First-principles data

| Formula | Space group | Theory | Remark | Result | experiment |
|---|---|---|---|---|---|
| HoPO$_4$ | I4$_1$/amd | r2SCAN+rVV10 | - | cell parameter a 6.834 Å; lattice constant c 5.986 Å | a = 6.882, c = 6.025 Å (tetragonal) |
| BGO (Bi$_4$Ge$_3$O$_{12}$) | - | RPBE | - | cell parameter a 10.908 Å | a = 10.513 Å (X-ray diffraction) |
| BiSeI | Pnma | hybrid DFT (HSE06) | - | cell parameter a 9.013 Å; unit cell dimension b 4.238 Å; lattice constant c 11.068 Å | a = 8.707, b = 4.22, c = 10.584 Å (on the paper's own axes) |
| wolframite-type MnMoO$_4$ | - | revPBE+D3 | D3 may have made this false | cell parameter a 4.701 Å; unit cell dimension b 5.729 Å; lattice constant c 4.954 Å; β 90.58 degrees | - |
| cementite-type Pd$_3$Si | - | r2SCAN+D4 | - | cell parameter a 5.802 Å; unit cell dimension b 7.531 Å; lattice constant c 5.261 Å | a = 5.735, b = 7.555, c = 5.26 Å (diffraction, on the paper's own axes) |
| Ti$_4$Ni$_2$O | Fd$\bar{3}$m | LAK | - | cell parameter a 11.431 Å | a = 11.3 Å (E9_3) |
| fergusonite SmNbO$_4$ | - | r2SCAN+D4 | - | cell parameter a 7.185 Å; unit cell dimension b 11.165 Å; lattice constant c 5.140 Å; β 131.61 degrees | b = 11.18 Å (powder XRD, on the paper's own axes) |
| NbI$_5$ | P$\bar{1}$ | DFT (PBEsol) | - | cell parameter a 6.996 Å; unit cell dimension b 7.526 Å; lattice constant c 10.197 Å; angle between the b and c axes 108.95 degrees; β 90.92 degrees; angle between the a and b axes 116.41 degrees | a = 7.591, b = 10.322, c = 6.977 Å (X-ray diffraction, on the paper's own axes) |
| Sb$_2$O$_5$ | C2/c | vdW-DF3-opt2 | - | cell parameter a 12.784 Å; unit cell dimension b 4.846 Å; lattice constant c 5.479 Å; β 103.75 degrees | a = 12.65, b = 4.78, c = 5.42 Å (powder, X-ray diffraction, on the paper's own axes) |
| cotunnite-type CaH$_2$ | - | PBE+D3 | - | cell parameter a 5.795 Å; unit cell dimension b 3.519 Å; lattice constant c 6.678 Å | a = 5.945, b = 3.592, c = 6.805 Å (powder X-ray diffraction, on the paper's own axes) |
| PdPb2 | I4/mcm | vdW-DF3-opt2 | - | cell parameter a 6.948 Å; lattice constant c 5.877 Å | a = 6.84, c = 5.82 Å (CuAl2 type (C16)) |
| columbite-type NiNb$_2$O$_6$ | - | r2SCAN+U | - | cell parameter a 14.085 Å; unit cell dimension b 5.701 Å; lattice constant c 5.021 Å | a = 14.023, b = 5.677, c = 5.018 Å (columbite, orthorhombic, 300 K, Pbcn setting, powder XRD, on the paper's own axes) |
| orthorhombic SiSe$_2$ | - | RPBE | it relaxed far from the starting structure | cell parameter a 7.404 Å; unit cell dimension b 13.010 Å; lattice constant c 5.978 Å | a = 6.003 Å (quoted from Pearson's Handbook, on the paper's own axes) |
| half-Heusler MnIrSn | - | r2SCAN+rVV10 | - | cell parameter a 6.113 Å | a = 6.182 Å (diffraction) |
| SrGa$_2$O$_4$ | P2$_1$/c | revPBE+D3 | - | cell parameter a 8.377 Å; unit cell dimension b 9.050 Å; lattice constant c 10.792 Å; β 94.03 degrees | - |
| CsSCN | Pnma | r2SCAN+rVV10 | - | cell parameter a 7.885 Å; unit cell dimension b 6.186 Å; lattice constant c 8.346 Å | a = 7.978, b = 6.332, c = 8.332 Å (diffraction, on the paper's own axes) |